Relaxed structures from a DFT study of interstitial P in HfO2 (Pca21)

They can include metastable forms and reference structures, such as a clean host or a free molecule. Learned potentials proposed many of the starting structures, and made any amorphous part.

A periodic cell (Hf32O64P, charge -3), relaxed in r2SCAN with forces of up to 0.46 eV/Å left:
97
Lattice="10.4923 0 0 5.2462 -10.0601 0 5.2462 0 -10.1175" pbc="T T T"
Hf 15.884 -8.899 -10.092
Hf 10.66 -3.909 -10.099
Hf 15.953 -3.865 -10.097
Hf 8.008 -1.16 -10.07
Hf 13.234 -1.206 -10.08
Hf 18.786 -6.35 -9.974
O 10.218 -6.78 -9.553
O 6.357 -0.588 -9.14
O 19.544 -9.78 -8.905
O 17.19 -5.265 -8.901
O 11.997 -5.12 -8.853
O 14.565 -4.78 -8.878
O 14.455 -9.836 -8.774
O 9.209 -4.659 -8.8
O 11.791 -0.252 -8.829
O 13.887 -7.063 -8.389
O 16.382 -7.954 -8.254
O 11.231 -2.868 -8.279
O 8.555 -2.128 -8.252
O 13.858 -2.129 -8.278
O 5.948 -2.956 -8.177
O 8.38 -7.085 -7.955
P 11.177 -8.413 -7.752
Hf 15.662 -6.132 -7.676
Hf 18.153 -8.935 -7.555
Hf 10.276 -6.139 -7.558
Hf 7.693 -3.856 -7.567
Hf 13.016 -3.825 -7.586
Hf 10.322 -1.228 -7.567
Hf 5.136 -1.042 -7.591
Hf 13.501 -8.605 -7.243
O 14.41 -4.87 -6.359
O 9.076 -9.923 -6.287
O 6.484 -5.284 -6.323
O 11.751 -5.233 -6.337
O 9.106 -4.856 -6.282
O 11.754 -0.251 -6.32
O 14.48 -10.007 -6.175
O 6.575 -0.503 -6.151
O 14.952 -7.379 -6.022
O 9.83 -2.25 -5.762
O 4.561 -2.218 -5.751
O 7.182 -7.952 -5.702
O 7.262 -2.992 -5.661
O 12.46 -2.907 -5.749
O 12.573 -7.957 -5.48
O 9.861 -7.134 -5.508
Hf 10.787 -8.933 -5.103
Hf 13.298 -6.126 -5.073
Hf 5.476 -3.854 -5.071
Hf 15.988 -8.962 -5.013
Hf 8.085 -6.254 -5.034
Hf 10.685 -3.9 -5.038
Hf 8.055 -1.235 -4.96
Hf 13.35 -1.226 -5.033
O 9.358 -9.879 -3.779
O 6.674 -5.237 -3.802
O 11.938 -5.222 -3.802
O 9.299 -4.842 -3.768
O 14.551 -4.818 -3.817
O 11.971 -0.205 -3.827
O 14.612 -9.886 -3.708
O 6.749 -0.172 -3.695
O 13.864 -7.159 -3.452
O 6.018 -7.868 -3.338
O 11.238 -2.872 -3.25
O 8.561 -7.185 -3.165
O 5.971 -2.851 -3.247
O 3.354 -2.176 -3.194
O 8.605 -2.232 -3.202
O 11.266 -7.898 -3.097
Hf 5.056 -6.241 -2.593
Hf 7.719 -8.911 -2.534
Hf 10.333 -6.23 -2.513
Hf 7.698 -3.897 -2.525
Hf 12.953 -3.875 -2.483
Hf 5.128 -1.159 -2.494
Hf 10.329 -1.219 -2.466
Hf 13.083 -8.759 -2.409
O 14.694 -7.676 -1.357
O 1.209 -0.133 -1.376
O 6.426 -5.247 -1.292
O 11.645 -5.157 -1.321
O 3.852 -4.951 -1.259
O 9.037 -4.87 -1.262
O 9.014 -0.022 -1.252
O 9.074 -9.877 -1.227
O 6.435 -0.176 -1.206
O 7.112 -7.872 -0.761
O 9.774 -7.204 -0.696
O 1.949 -2.858 -0.715
O 7.145 -2.896 -0.722
O 9.783 -2.252 -0.705
O 4.56 -2.208 -0.69
O 12.389 -7.904 -0.538
Hf 5.359 -8.857 -0.036
Hf 8 -6.19 -0.037

A periodic cell (Hf64O128P, charge -3), relaxed in r2SCAN:
193
Lattice="0 10.0601 10.1175 0 10.0601 -10.1175 -10.4923 10.0601 0" pbc="T T T"
O -9.383 19.562 -9.147
O -1.442 10.374 -8.921
O -3.846 14.873 -8.889
O -6.456 15.285 -8.861
O -7.16 17.954 -8.297
O -2.137 13.079 -7.928
P -9.812 21.806 -7.738
Hf -0.118 9.025 -7.6
Hf -5.407 13.919 -7.598
Hf -8.044 16.257 -7.567
Hf -2.846 11.225 -7.546
O -1.442 10.207 -6.313
O -4.027 14.897 -6.331
O -6.645 15.225 -6.337
O -9.136 19.639 -6.21
O -6.468 20.18 -6.171
O -5.933 12.906 -5.762
O -3.323 17.268 -5.756
O -5.942 17.854 -5.807
O -0.703 7.879 -5.735
O -8.488 17.125 -5.681
O -3.316 12.172 -5.641
O -0.656 13.01 -5.519
O -8.388 22.187 -5.38
Hf -7.699 13.899 -5.069
Hf -10.302 16.272 -5.093
Hf -10.249 21.267 -5.138
Hf -2.426 8.875 -5.035
Hf -5.078 11.226 -5.031
Hf -2.425 13.89 -5.043
Hf -5.053 16.229 -5.044
Hf -7.679 18.871 -5.002
O -1.215 5.244 -3.832
O -3.83 9.853 -3.778
O -6.452 10.229 -3.774
O -1.189 10.257 -3.812
O -9.078 14.9 -3.824
O -3.828 14.89 -3.788
O -6.456 15.275 -3.801
O -1.205 15.287 -3.771
O -9.065 19.914 -3.751
O -3.771 19.954 -3.775
O -9.072 24.966 -3.766
O -6.415 20.313 -3.732
O -7.152 12.92 -3.26
O -9.788 17.265 -3.252
O -1.912 17.915 -3.285
O -1.921 7.891 -3.209
O -4.566 12.203 -3.2
O -1.97 12.95 -3.15
O -4.542 17.265 -3.237
O -7.148 17.938 -3.177
O -7.123 23.018 -3.186
O -9.808 22.266 -3.148
Hf -0.212 3.829 -2.637
Hf -8.061 11.224 -2.557
Hf -2.784 6.176 -2.513
Hf -5.419 8.868 -2.5
Hf -0.167 8.895 -2.538
Hf -2.797 11.222 -2.531
Hf -5.428 13.906 -2.532
Hf -0.188 13.898 -2.516
Hf -8.066 16.251 -2.545
Hf -2.785 16.255 -2.53
Hf -5.386 18.963 -2.487
Hf -8.048 21.308 -2.549
O -1.396 5.123 -1.275
O -4.043 9.867 -1.255
O -1.418 10.236 -1.272
O -9.31 14.885 -1.312
O -4.056 14.89 -1.267
O -6.677 15.284 -1.278
O -1.44 15.258 -1.261
O -9.288 19.922 -1.258
O -1.478 20.114 -1.291
O -9.305 24.974 -1.25
O -6.671 10.264 -1.231
O -4.06 19.983 -1.246
O -6.686 20.312 -1.243
O -8.64 12.28 -0.781
O -3.313 7.203 -0.715
O -5.943 7.872 -0.723
O -0.704 7.868 -0.697
O -3.344 12.212 -0.704
O -5.979 12.923 -0.729
O -0.708 12.918 -0.687
O -8.585 17.248 -0.723
O -3.348 17.26 -0.737
O -0.727 17.876 -0.742
O -5.948 17.97 -0.685
O -8.563 22.286 -0.704
O -5.938 22.995 -0.697
O -8.572 27.335 -0.713
O -3.356 22.303 -0.567
Hf -5.062 6.175 -0.011
Hf -7.736 8.913 0.043
Hf -2.449 8.878 0.009
Hf -5.094 11.237 -0.005
Hf -10.389 11.297 -0.044
Hf -7.743 13.939 -0.04
Hf -2.457 13.906 -0.015
Hf -10.323 16.221 0.006
Hf -5.072 16.278 -0.02
Hf -7.724 18.942 -0.008
Hf -2.493 18.944 0.026
Hf -10.315 21.288 -0.013
Hf -5.11 21.291 0.029
Hf -7.698 23.975 0.001
Hf -10.316 26.348 0.049
Hf -2.252 3.759 0.136
O -0.333 3.291 0.56
O -1.222 10.273 1.248
O -3.815 14.927 1.246
O -1.22 15.275 1.241
O -9.102 19.926 1.246
O -1.309 5.433 1.3
O -3.862 9.874 1.259
O -9.014 14.998 1.268
O -6.427 15.358 1.255
O -3.932 19.884 1.278
O -6.509 20.312 1.272
O -9.062 24.944 1.261
O -6.487 10.287 1.354
O -7.096 13.048 1.729
O -4.538 7.186 1.799
O -4.551 12.253 1.776
O -1.935 12.926 1.802
O -9.785 17.28 1.831
O -4.524 17.271 1.808
O -7.173 17.967 1.821
O -1.873 17.98 1.804
O -9.785 22.285 1.786
O -7.166 22.981 1.803
O -1.966 7.963 1.864
O -4.609 22.229 1.885
O -9.807 27.243 1.933
Hf -2.818 6.206 2.529
Hf -5.402 8.844 2.549
Hf -0.185 8.889 2.521
Hf -2.804 11.232 2.513
Hf -0.158 13.919 2.493
Hf -5.367 14.001 2.464
Hf -2.761 16.319 2.506
Hf -5.43 18.96 2.523
Hf -8.044 21.288 2.51
Hf -0.241 3.949 2.559
Hf -8.019 16.283 2.553
Hf -7.477 11.519 2.913
O -1.389 15.307 3.742
O -1.407 5.274 3.834
O -3.974 9.85 3.798
O -1.408 10.272 3.788
O -9.248 14.893 3.82
O -4.034 14.928 3.766
O -6.618 15.25 3.798
O -9.279 19.927 3.758
O -4.053 19.925 3.809
O -6.663 20.303 3.797
O -9.277 24.915 3.774
O -6.048 12.756 4.141
O -0.701 12.918 4.248
O -0.676 7.906 4.348
O -3.38 12.269 4.269
O -3.315 17.265 4.325
O -5.946 17.937 4.335
O -8.553 22.284 4.288
O -8.561 17.253 4.364
Hf -2.452 13.949 4.953
Hf -10.316 21.298 5.02
Hf -2.426 8.891 5.073
Hf -4.959 11.18 5.143
Hf -7.686 13.973 5.146
Hf -10.325 16.266 5.075
Hf -5.047 16.282 5.062
Hf -7.693 18.948 5.056
O -1.149 10.253 6.329
O -3.814 14.914 6.281
O -6.433 15.281 6.318
O -9.054 19.938 6.257
O -1.932 12.918 6.588
O -9.715 22.339 6.722
O -4.485 12.262 6.908
O -9.776 17.257 6.87
O -4.526 17.265 6.863
O -7.158 17.939 6.871
Hf -0.182 8.873 7.598
Hf -5.389 13.929 7.618
Hf -8.054 16.285 7.627
Hf -2.642 11.384 7.725
O -1.044 12.454 8.71
O -9.303 20.006 8.721
O -4.056 14.954 8.803
O -6.672 15.279 8.852

A periodic cell (Hf32O64P, charge +3), relaxed in r2SCAN with forces of up to 0.79 eV/Å left:
97
Lattice="10.4923 0 0 5.2462 -10.0601 0 5.2462 0 -10.1175" pbc="T T T"
Hf 8.092 -1.197 -10.11
O 19.707 -9.894 -8.869
O 11.788 -5.282 -8.887
O 17.123 -5.188 -8.876
O 9.214 -4.818 -8.864
O 14.488 -4.677 -8.911
O 6.491 -0.224 -8.875
O 11.897 -0.151 -8.858
O 14.636 -9.903 -8.828
O 8.494 -7.195 -8.298
O 13.737 -6.848 -8.278
O 5.921 -2.88 -8.303
O 11.163 -2.927 -8.333
O 13.68 -2.189 -8.303
O 8.56 -2.133 -8.305
O 11.009 -8.071 -8.215
O 16.209 -7.875 -8.224
P 11.991 -9.191 -7.732
Hf 15.62 -5.917 -7.652
Hf 10.229 -6.148 -7.578
Hf 12.884 -3.94 -7.605
Hf 7.701 -3.807 -7.58
Hf 4.845 -1.332 -7.611
Hf 18.162 -8.901 -7.544
Hf 10.371 -1.3 -7.533
Hf 14.289 -8.465 -7.363
O 11.438 -10.057 -6.536
O 8.96 -9.905 -6.311
O 11.691 -5.253 -6.342
O 6.47 -5.165 -6.314
O 9.071 -4.864 -6.347
O 14.347 -4.841 -6.338
O 11.659 -0.197 -6.287
O 14.376 -10.027 -6.157
O 12.447 -7.905 -5.751
O 15.053 -7.283 -5.85
O 9.773 -7.195 -5.786
O 12.393 -2.878 -5.813
O 7.132 -2.79 -5.805
O 9.785 -2.292 -5.787
O 4.512 -2.176 -5.772
O 7.157 -7.891 -5.727
Hf 13.269 -6.226 -5.059
Hf 10.611 -8.816 -4.976
Hf 8.033 -6.21 -5.04
Hf 10.688 -3.916 -5.039
Hf 5.415 -3.84 -5.027
Hf 13.257 -1.206 -5.039
Hf 16.014 -8.93 -4.875
Hf 8.123 -1.287 -4.928
O 6.681 -0.182 -3.906
O 9.298 -9.88 -3.769
O 11.918 -5.253 -3.798
O 6.644 -5.231 -3.8
O 9.28 -4.865 -3.806
O 14.528 -4.849 -3.805
O 14.588 -9.923 -3.704
O 11.958 -0.186 -3.739
O 13.865 -7.237 -3.288
O 11.227 -2.877 -3.256
O 5.99 -2.846 -3.271
O 3.354 -2.198 -3.257
O 5.987 -7.892 -3.158
O 11.208 -7.896 -3.21
O 8.596 -7.216 -3.243
O 8.625 -2.219 -3.196
Hf 12.96 -8.9 -2.573
Hf 5.074 -1.197 -2.552
Hf 5.065 -6.186 -2.531
Hf 10.321 -6.197 -2.509
Hf 7.692 -3.896 -2.515
Hf 12.962 -3.871 -2.539
Hf 10.373 -1.225 -2.467
Hf 7.741 -8.866 -2.449
O 14.309 -9.866 -1.267
O 6.465 -5.231 -1.288
O 11.722 -5.22 -1.273
O 3.844 -4.844 -1.278
O 9.103 -4.836 -1.292
O 6.479 -0.215 -1.324
O 9.113 -9.869 -1.23
O 1.223 -0.191 -1.241
O 12.403 -7.9 -0.715
O 4.515 -7.183 -0.713
O 9.756 -7.212 -0.705
O 7.14 -2.883 -0.724
O 1.916 -2.827 -0.737
O 4.526 -2.171 -0.73
O 9.772 -2.136 -0.673
O 7.125 -7.904 -0.636
Hf 5.287 -8.924 -0.12
Hf 10.696 -8.91 -0.075
Hf 10.669 -3.825 -0.055
Hf 8.011 -6.183 -0.038
Hf 13.268 -6.2 -0.012
Hf 5.396 -3.886 -0.027
Hf 7.977 -1.168 -0.014

A periodic cell (Hf64O128P, charge +3), relaxed in r2SCAN with forces of up to 0.16 eV/Å left:
193
Lattice="0 10.0601 10.1175 0 10.0601 -10.1175 -10.4923 10.0601 0" pbc="T T T"
O -1.281 10.231 -8.883
O -3.862 14.896 -8.85
O -9.238 19.899 -8.879
O -6.476 15.297 -8.848
O -1.923 12.935 -8.287
O -7.176 17.967 -8.287
P -8.974 20.995 -7.738
Hf -0.397 8.74 -7.594
Hf -2.838 11.236 -7.573
Hf -5.446 13.92 -7.578
Hf -8.058 16.255 -7.581
O -9.545 20.136 -6.533
O -1.536 10.207 -6.319
O -4.033 14.887 -6.324
O -6.686 15.269 -6.32
O -6.591 20.157 -6.13
O -0.756 7.87 -5.789
O -3.346 12.234 -5.751
O -5.964 12.928 -5.759
O -0.707 12.932 -5.78
O -8.614 17.328 -5.8
O -3.333 17.256 -5.787
O -5.944 17.842 -5.764
O -8.527 22.3 -5.751
Hf -2.512 8.903 -5.028
Hf -5.105 11.243 -5.038
Hf -7.705 13.908 -5.045
Hf -2.466 13.905 -5.048
Hf -5.058 16.195 -5.031
Hf -10.331 16.26 -5.049
Hf -10.358 21.381 -4.963
Hf -7.623 18.826 -4.908
O -9.056 19.952 -3.895
O -1.211 5.231 -3.788
O -3.851 9.884 -3.773
O -6.471 10.257 -3.763
O -1.216 10.254 -3.783
O -9.097 14.905 -3.798
O -3.831 14.879 -3.783
O -6.462 15.262 -3.788
O -1.213 15.273 -3.797
O -9.08 24.954 -3.788
O -3.778 19.929 -3.741
O -6.397 20.27 -3.683
O -1.903 12.902 -3.253
O -9.764 17.291 -3.27
O -1.901 17.93 -3.251
O -7.133 22.958 -3.271
O -1.922 7.89 -3.238
O -4.551 12.226 -3.204
O -7.183 12.922 -3.215
O -4.533 17.253 -3.242
O -7.126 17.911 -3.185
O -9.777 22.305 -3.215
Hf -0.179 3.87 -2.532
Hf -2.793 6.214 -2.505
Hf -5.431 8.893 -2.525
Hf -0.189 8.882 -2.522
Hf -8.052 11.235 -2.502
Hf -2.797 11.237 -2.515
Hf -5.427 13.906 -2.503
Hf -0.178 13.939 -2.509
Hf -8.064 16.234 -2.508
Hf -2.794 16.255 -2.533
Hf -8.019 21.286 -2.515
Hf -5.376 18.919 -2.441
O -1.416 5.218 -1.257
O -4.032 9.854 -1.26
O -1.42 10.262 -1.255
O -9.293 14.913 -1.276
O -4.028 14.895 -1.26
O -6.654 15.289 -1.279
O -1.41 15.292 -1.266
O -9.284 19.935 -1.303
O -9.288 24.977 -1.261
O -6.654 10.258 -1.219
O -4.031 19.956 -1.237
O -6.671 20.314 -1.217
O -3.354 17.287 -0.753
O -0.732 2.862 -0.724
O -3.337 7.203 -0.699
O -5.966 7.886 -0.706
O -0.718 7.902 -0.721
O -8.631 12.231 -0.659
O -3.346 12.233 -0.681
O -5.985 12.918 -0.677
O -0.722 12.931 -0.707
O -8.586 17.258 -0.707
O -5.962 17.975 -0.67
O -0.724 17.962 -0.704
O -8.582 22.298 -0.723
O -3.321 22.286 -0.682
O -5.96 22.991 -0.708
O -8.58 27.333 -0.701
Hf -10.432 11.199 -0.132
Hf -2.478 3.865 0.021
Hf -5.075 6.179 -0.005
Hf -7.647 8.838 0.016
Hf -2.454 8.9 0.023
Hf -5.051 11.214 -0.046
Hf -2.439 13.922 -0.005
Hf -7.739 13.954 -0.038
Hf -10.344 16.276 0.001
Hf -5.071 16.299 -0.031
Hf -7.724 18.958 0.032
Hf -2.503 18.971 -0.023
Hf -10.327 21.295 -0.003
Hf -5.104 21.305 0.035
Hf -7.715 23.975 0.019
Hf -10.339 26.327 0.002
O -6.508 15.448 1.217
O -1.256 5.249 1.27
O -3.8 9.937 1.288
O -6.338 10.209 1.313
O -1.206 10.263 1.276
O -9.172 14.878 1.253
O -3.856 14.916 1.251
O -1.233 15.274 1.268
O -9.105 19.948 1.255
O -3.874 19.915 1.28
O -6.482 20.326 1.293
O -9.098 24.971 1.267
O -4.534 7.18 1.793
O -1.935 7.902 1.826
O -2.003 12.932 1.837
O -7.248 13.254 1.83
O -4.581 17.234 1.842
O -9.81 17.263 1.808
O -2.018 17.909 1.763
O -9.815 22.306 1.808
O -4.567 22.298 1.828
O -7.186 22.988 1.821
O -9.825 27.314 1.819
O -9.957 12.058 1.891
O -4.788 12.248 1.927
O -7.219 17.996 1.865
Hf -2.799 6.201 2.531
Hf -0.179 8.901 2.53
Hf -0.189 13.915 2.543
Hf -5.386 14.218 2.472
Hf -8.085 16.287 2.526
Hf -8.061 21.299 2.544
Hf -0.232 3.934 2.553
Hf -5.371 8.765 2.604
Hf -2.786 11.231 2.586
Hf -2.82 16.248 2.562
Hf -5.449 18.947 2.55
Hf -6.705 11.657 2.782
O -1.408 5.212 3.783
O -4.031 9.861 3.836
O -1.424 10.249 3.796
O -9.295 14.913 3.798
O -4.037 14.927 3.819
O -6.647 15.29 3.792
O -1.427 15.281 3.805
O -9.305 19.939 3.798
O -4.103 19.949 3.813
O -6.694 20.322 3.819
O -9.3 24.985 3.794
O -0.705 7.887 4.345
O -5.937 12.844 4.276
O -0.715 12.921 4.348
O -8.581 17.261 4.35
O -3.348 17.277 4.341
O -3.322 12.222 4.403
O -5.964 17.964 4.378
O -8.593 22.303 4.351
Hf -2.425 8.859 5.072
Hf -7.728 13.931 5.082
Hf -2.447 13.923 5.085
Hf -10.319 16.274 5.074
Hf -5.082 16.305 5.106
Hf -7.713 18.955 5.07
Hf -10.323 21.297 5.078
Hf -4.962 11.179 5.241
O -1.194 10.239 6.327
O -3.836 14.911 6.337
O -6.464 15.281 6.329
O -9.078 19.937 6.334
O -4.51 12.248 6.928
O -1.908 12.932 6.877
O -9.779 17.25 6.876
O -4.541 17.276 6.889
O -7.167 17.95 6.891
O -9.796 22.287 6.906
Hf -0.163 8.861 7.58
Hf -2.769 11.269 7.623
Hf -5.433 13.939 7.614
Hf -8.039 16.265 7.6
O -1.414 10.246 8.828
O -4.036 14.898 8.86
O -6.661 15.281 8.856
O -9.287 19.921 8.855

A periodic cell (Hf32O64P, charge -2, atomic moments summing to 0.8 μB), relaxed in r2SCAN with forces of up to 0.27 eV/Å left:
97
Lattice="10.4923 0 0 5.2462 -10.0601 0 5.2462 0 -10.1175" pbc="T T T"
Hf 18.584 -6.235 -10.083
Hf 15.933 -3.867 -10.11
Hf 13.358 -6.249 -10.026
Hf 10.701 -3.872 -10.028
O 12.292 -4.763 -9.054
P 11.358 -7.253 -8.96
O 14.505 -9.879 -8.904
O 19.753 -9.834 -8.943
O 6.605 -0.172 -8.919
O 11.893 -0.217 -8.89
O 17.237 -5.203 -8.848
O 14.719 -4.899 -8.819
O 9.334 -4.834 -8.763
O 13.855 -2.137 -8.361
O 16.471 -7.939 -8.311
O 5.966 -2.832 -8.294
O 8.561 -2.154 -8.308
O 8.467 -7.183 -8.214
O 13.987 -7.233 -8.207
O 11.192 -2.796 -8.241
Hf 18.191 -8.948 -7.616
Hf 12.836 -8.835 -7.55
Hf 15.659 -6.234 -7.562
Hf 7.705 -3.831 -7.577
Hf 5.095 -1.103 -7.628
Hf 10.294 -1.134 -7.609
Hf 13.023 -3.768 -7.541
O 10.783 -8.332 -7.178
Hf 10.076 -6.3 -7.23
O 14.344 -9.849 -6.359
O 11.672 -5.216 -6.367
O 11.705 -0.197 -6.369
O 9.043 -9.949 -6.346
O 6.459 -5.204 -6.293
O 14.34 -4.836 -6.314
O 6.544 -0.341 -6.314
O 8.991 -4.81 -6.209
O 7.193 -7.909 -5.782
O 4.51 -2.206 -5.837
O 9.786 -2.164 -5.77
O 15.099 -7.154 -5.72
O 7.164 -2.879 -5.749
O 12.388 -2.864 -5.716
O 12.562 -7.956 -5.591
O 9.737 -7.09 -5.351
Hf 10.709 -8.885 -5.117
Hf 15.898 -8.899 -5.101
Hf 13.312 -6.182 -5.054
Hf 5.412 -3.832 -5.062
Hf 8.044 -1.17 -5.075
Hf 13.289 -1.189 -5.052
Hf 10.646 -3.867 -5.048
Hf 7.933 -6.208 -4.928
O 11.87 -0.219 -3.865
O 9.297 -9.879 -3.844
O 14.524 -9.871 -3.837
O 6.61 -5.192 -3.756
O 11.892 -5.224 -3.81
O 14.515 -4.816 -3.774
O 6.664 -0.172 -3.807
O 9.253 -4.813 -3.74
O 5.949 -7.896 -3.323
O 13.794 -7.161 -3.272
O 5.942 -2.833 -3.281
O 8.568 -2.194 -3.264
O 11.175 -7.903 -3.194
O 11.202 -2.904 -3.232
O 3.321 -2.172 -3.231
O 8.502 -7.144 -3.125
Hf 7.712 -8.917 -2.599
Hf 12.927 -8.835 -2.552
Hf 10.294 -1.228 -2.602
Hf 5.065 -6.224 -2.523
Hf 10.302 -6.205 -2.528
Hf 7.677 -3.869 -2.486
Hf 12.96 -3.888 -2.504
Hf 5.09 -1.165 -2.531
O 14.282 -9.961 -1.371
O 1.269 -0.323 -1.385
O 9.094 -9.887 -1.309
O 6.411 -5.215 -1.27
O 11.711 -5.245 -1.266
O 6.445 -0.162 -1.287
O 3.836 -4.877 -1.22
O 9.085 -4.81 -1.231
O 7.193 -7.971 -0.913
O 4.428 -7.357 -0.938
O 7.127 -2.783 -0.806
O 12.419 -7.902 -0.687
O 9.821 -7.207 -0.712
O 1.955 -2.895 -0.699
O 4.558 -2.175 -0.707
O 9.811 -2.171 -0.728
Hf 5.396 -9.065 -0.246
Hf 10.656 -8.895 -0.01
Hf 2.819 -1.176 -0.021
Hf 8.024 -1.178 -0.045

A periodic cell (Hf32O64P, charge +5), relaxed in r2SCAN with forces of up to 0.43 eV/Å left:
97
Lattice="10.4923 0 0 5.2462 -10.0601 0 5.2462 0 -10.1175" pbc="T T T"
Hf 13.314 -6.225 -10.112
Hf 18.498 -6.213 -10.101
Hf 8.204 -1.208 -10.023
O 17.597 -9.889 -9.002
O 15.033 -0.134 -8.977
O 9.173 -4.803 -8.875
O 14.453 -4.716 -8.866
O 9.758 -0.106 -8.859
O 11.81 -5.303 -8.838
O 17.067 -5.19 -8.847
O 12.526 -9.571 -8.463
O 13.871 -7.097 -8.406
O 11.144 -2.925 -8.389
O 5.909 -2.776 -8.365
O 13.684 -2.235 -8.365
O 10.902 -7.881 -8.296
O 16.253 -7.842 -8.313
O 8.43 -7.188 -8.325
O 8.569 -2.221 -8.285
Hf 10.147 -6.061 -7.59
Hf 15.531 -5.997 -7.644
Hf 12.827 -3.924 -7.628
Hf 7.591 -3.823 -7.586
Hf 14.445 -8.781 -7.458
P 11.723 -8.811 -7.409
Hf 17.996 -8.752 -7.37
Hf 4.747 -1.422 -7.43
Hf 10.278 -1.525 -7.257
O 10.954 -9.79 -6.525
O 16.221 -9.764 -6.49
O 12.475 -7.976 -6.37
O 8.553 -0.252 -6.355
O 11.638 -5.259 -6.268
O 6.395 -5.19 -6.279
O 14.22 -4.903 -6.313
O 8.997 -4.845 -6.312
O 13.712 -0.129 -6.325
O 12.07 -2.638 -6.054
O 14.933 -7.347 -5.986
O 9.673 -7.281 -5.945
O 6.905 -2.722 -5.934
O 4.29 -2.36 -5.674
O 7.044 -7.793 -5.583
O 9.577 -2.406 -5.618
Hf 8.048 -6.176 -5.009
Hf 13.272 -6.222 -5.044
Hf 5.412 -3.896 -4.978
Hf 10.677 -3.948 -4.963
Hf 7.934 -1.381 -4.851
Hf 13.123 -1.404 -4.818
Hf 10.309 -8.719 -4.716
Hf 15.852 -8.643 -4.654
O 6.569 -0.078 -3.918
O 14.525 -10.004 -3.807
O 12.016 -5.151 -3.761
O 14.547 -4.966 -3.8
O 11.888 -0.082 -3.756
O 9.217 -10.037 -3.708
O 6.717 -5.214 -3.736
O 9.358 -4.963 -3.744
O 11.524 -7.649 -3.554
O 14.16 -7.455 -3.554
O 8.897 -7.491 -3.453
O 6.136 -2.771 -3.366
O 11.437 -2.7 -3.437
O 3.482 -2.309 -3.183
O 8.711 -2.272 -3.149
O 6.151 -7.806 -3.005
Hf 13.014 -8.929 -2.63
Hf 5.142 -1.241 -2.493
Hf 10.394 -1.197 -2.506
Hf 7.799 -8.924 -2.389
Hf 5.12 -6.159 -2.439
Hf 10.43 -6.233 -2.437
Hf 7.754 -3.878 -2.415
Hf 12.994 -3.865 -2.424
O 6.597 -0.225 -1.36
O 14.429 -9.8 -1.32
O 3.869 -4.872 -1.261
O 9.141 -4.895 -1.259
O 9.217 -9.877 -1.183
O 6.492 -5.212 -1.239
O 11.728 -5.172 -1.241
O 1.336 -0.244 -1.141
O 12.385 -7.787 -0.979
O 9.794 -7.285 -0.812
O 9.81 -2.2 -0.808
O 7.183 -7.882 -0.672
O 4.498 -7.192 -0.718
O 1.955 -2.833 -0.687
O 7.154 -2.844 -0.721
O 4.536 -2.21 -0.747
Hf 5.414 -8.882 -0.121
Hf 10.85 -8.94 -0.077
Hf 5.42 -3.877 -0.001
Hf 10.664 -3.801 -0.008
Hf 8.151 -1.149 -0.015
